DFT results

| Compound | Space group | Theory | Remark | Calculated VBM–CBM gap [eV] | expt. |
|---|---|---|---|---|---|
| Hg3Se2Cl2 | I213 | GW (G0W0@HSE06) | - | 3.52 | band gap 3.2 eV |
| CuVO3 | C2/c | hybrid DFT (HSE06) | - | 1.48 | - |
| Hg8Se7S | F-43m | r²SCAN+rVV10 | - | 0.00 | - |
| cadmium sulphate | F-43m, cubic | hybrid DFT (HSE06) | - | 5.35 | - |
| ilmenite-type zinc metastannate | R-3, rhombohedral | hybrid DFT (HSE06) | - | 3.36 | band gap 3.7 eV (powder, optical absorption) |
| Sr2TeF2 | I4/mmm | hybrid DFT (HSE06) | - | 3.12 | - |
| Hf2CuN | Cmcm | DFT (r2SCAN) | - | 0.00 | - |
| LaRuSn2 | Cmcm, orthorhombic | DFT (r2SCAN) | - | 0.00 | - |
| Ba2AgScO4 | P4/mmm | hybrid DFT (HSE06) | - | 3.17 | - |
| MgScCrS4 | Imma, orthorhombic | hybrid DFT (HSE06) | - | 2.52 | - |
| Ca2BN2Cl | Pnma | hybrid DFT (HSE06) | - | 4.56 | band gap 3.99 eV (powder, diffuse reflectance) |
| YAgHg2F8 | I422, tetragonal | DFT (r2SCAN) | - | 1.01 | - |
| LiPN2 | I-42d | hybrid DFT (HSE06) | - | 5.13 | - |
| Ca2Ir2Ge | Immm, orthorhombic | DFT (r2SCAN) | - | 0.00 | - |
| PbZrS3 | Pnma, orthorhombic | HSE06+D3 | - | 1.67 | - |
| Rb2LiAlF6 | Fm-3m, cubic | G0W0 with spin-orbit coupling | - | 12.61 | - |
| Sc3GaN | Pm-3m | DFT (r2SCAN) | - | 0.00 | - |
| TmCoIn5 | P4/mmm, tetragonal | DFT (r2SCAN) | 4f levels left out | 0.00 | - |
| Sc2Se2S | Fddd, orthorhombic | hybrid DFT (HSE06) | - | 1.54 | - |
| Ba2SrY2Cu2PtO10 | C2/m | hybrid DFT (HSE06) | - | 3.55 | - |
| In3GaP4 | P-43m | r²SCAN+rVV10 | - | 1.26 | In0.75Ga0.25P (P63mc): band gap 1.6 eV (nanostructure, 10 K, photoluminescence assigned to band-to-band emission) |
| Bi2(SO3)2(SO4) | C2/c, monoclinic | hybrid DFT (HSE06) | - | 4.93 | - |
| disilver trioxide | Fdd2, orthorhombic | hybrid DFT (HSE06) | - | 1.75 | - |
| CsCa(N3)3·H2O | P-1, triclinic | hybrid DFT (HSE06) | - | 5.41 | - |
| HfWO4 | P2/c, monoclinic | hybrid DFT (HSE06) | - | 1.28 | - |
| Pd2InO4 | I41/a | hybrid DFT (HSE06) | - | 0.00 | - |
| Zn2SiTe4 | I-42m, tetragonal | DD-RSH-CAM with spin-orbit coupling | - | 1.81 | - |
| CaBe2N2 | I4/mcm, tetragonal | hybrid DFT (HSE06) | - | 3.68 | - |
| Hf20Si12B | P2/m, monoclinic | DFT (r2SCAN) | - | 0.00 | - |
| (NH4)2(H3PO4)(SO4) | Pc, monoclinic | hybrid DFT (HSE06) | - | 7.29 | - |
| Pr4FeSn8 | Pmm2, orthorhombic | DFT (r2SCAN) | 4f levels left out | 0.00 | - |
| Bi(SO4)F | C2/m, monoclinic | DFT (r2SCAN) | - | 4.74 | - |